First-principles data

Task: estimate the DFT-r2SCAN result for an iodine-on-sulfur substitution (I_S) (site 3 of 4) in a sheet of ReWS₄ (on 1 of 24 sublattice sites) (remark: doubtful: a missing or small moment may come from starting with too little spin, or none).
Answer: computed largest energy gap near the Fermi level 0.772 eV and computed electronic gap between occupied and empty levels 0.000 eV

Task: estimate the DFT-r2SCAN result for Eu2H3Br (space group P-3m1).
Answer: computed largest energy gap near the Fermi level 0.232 eV and computed electronic gap between occupied and empty levels 0.232 eV

Q: What does DFT-HSE06 give for a selenium-on-sulfur substitution (Se_S) (5-fold site) in TiIn₃Y₃S₈ (space group R3̄m) (on 1 of 16 sublattice sites)?
A: The computed largest energy gap near the Fermi level is 0.503 eV and the computed electronic gap between occupied and empty levels is 0.503 eV.

In the lab, undoped ZnSnO3 (R-3) shows an optical gap of 3.7 eV (at an unstated temperature, by optical absorption).
Q: What does r2SCAN0 give for a selenium-on-zinc substitution (Se_Zn) in ilmenite-type zinc tin trioxide (space group R3̄) (on 1 of 8 sublattice sites) (remark: doubtful)?
A: The computed largest energy gap near the Fermi level is 2.691 eV.